O₆PbSr₂Ti (P4/mmm), at 1.5 GPa by PBEsol => V/N 13.7 Å³ per atom
1T-CCl₂Sc₂ (P3̄m1) by LDA => V/N 16.9 Å³ per atom
Nb3VO8 (Cmmm), -3% uniaxial strain along [010] by SevenNet-0 (machine-learned potential) (remark: not the ground state) => V/N 12.0 Å³ per atom
ordered Zr₀.₅Ti₀.₅N (C2/m) by PBEsol => V/N 10.6 Å³ per atom
purple plague (Al₂Au), at 1.5 GPa by PBE => V/N 18.3 Å³ per atom [observed: Al2Au (Fm-3m) at ambient pressure: volume = 18.00 Å³/atom (diffraction)]
O₃SrTi (R3m) by PBE => V/N 12.3 Å³ per atom [observed: O3SrTi (Pm-3m): volume = 11.91 Å³/atom (diffraction)]
ordered Sc₀.₅In₀.₂₅Ga₀.₁₂₅Al₀.₁₂₅N (Cm), +4.5% uniaxial strain along [010] by MACE-MPA-0+D3(BJ) (machine-learned potential) => V/N 11.3 Å³ per atom
LuPt₂Si₂ (I4/mmm) by PBE => V/N 17.1 Å³ per atom [observed: volume = 16.67 Å³/atom (diffraction)]
AgCl₂Cu (R3m), at 3 GPa by PET-OMAD-S (machine-learned potential) => V/N 19.8 Å³ per atom
Fe2Pd (I4/mmm) by MACE-MPA-0 (machine-learned potential) => V/N 13.4 Å³ per atom
C₇GeSi₈ (Pm) by PBEsol => V/N 11.4 Å³ per atom
PbSeSnTe (P4/mmm) by PBE => V/N 31.8 Å³ per atom
galena (PbS) (Fm-3m) by PBEsol => V/N 25.6 Å³ per atom [observed: volume = 25.98 Å³/atom (200 K, diffraction)]
ordered Sr₀.₅Ca₀.₅SnO₃ (P4/mmm) by PBEsol => V/N 13.2 Å³ per atom
antiperovskite CNi₃Zn by PET-OMat-S (machine-learned potential) => V/N 10.6 Å³ per atom
ordered CdSe₀.₂Te₀.₈ (I4/mmm), at 1 GPa by r2SCAN => V/N 26.8 Å³ per atom
ordered HgZnAsBr₀.₅Cl₀.₅ (P3m1) by PET-OMAD-S (machine-learned potential) => V/N 26.2 Å³ per atom
B12PbSn (P4/mmm), at 6 GPa by PBE => V/N 10.3 Å³ per atom
AsPd₅Tl (P4/mmm), -1% uniaxial strain along [100] by r2SCAN => V/N 16.5 Å³ per atom
Sn (Ia3̄) by r2SCAN => V/N 32.2 Å³ per atom [observed: Sn (I41/amd): volume = 27.05 Å³/atom (diffraction)]
O₂Ti (P6₂22) by PBE => V/N 20.2 Å³ per atom [observed: O2Ti (P42/mnm): volume = 10.39 Å³/atom (300 K, diffraction)]
S₂Se₂TiW (P3m1) by GFN1-xTB (tight binding) (remark: doubtful: it relaxed to a cell whose proportions differ from the given one's by over 8%) => V/N 17.7 Å³ per atom
ordered HgS₀.₈Se₀.₂ (R3m) by PBE => V/N 27.8 Å³ per atom
SeTeW (P3̄m1), +2% biaxial strain in the (0001) plane by rev-vdW-DF2 => V/N 23.7 Å³ per atom